| Formula | Space group | Functional | Volume per atom [Å3/atom] | measured |
|---|---|---|---|---|
| Ca3AlGaAs4 | #5 | PET-OMat-S (machine-learned potential) | 24.8 | - |
| YIn3 | #194 | r2SCAN | 24.7 | YIn3 (Pm-3m): volume 24.33 Å³/atom (diffraction) |